Simulation summary

formula  symmetry  case  theory  remark  result  observed
CrPd4Au4  I4/mmm  neutral Cr-on-Au antisite defect (CrAu), 27-atom supercell, referenced to the pure elements  PBEsol  not the ground state  formation energy 0.60 eV  -
zero-dimensional perovskite Cs4PbBr6  R-3c  In substituting for Pb, 1 in 4  DD-RSH-CAM  doubtful  calculated widest gap near the Fermi level 2.433 eV  undoped Cs4PbBr6 (R-3c): optical gap 3.94 eV (single crystal, 295 K, optical absorption)
SrPdSi  P213  (001)-oriented surface, slab thickness = 6.5 Å  SCAN+rVV10  -  work function 3.38 eV  -
In2Ga4As3Sb3  P31m  -  PBEsol  -  lowest optical phonon at the zone centre (negative if imaginary) 39.54 cm⁻¹  -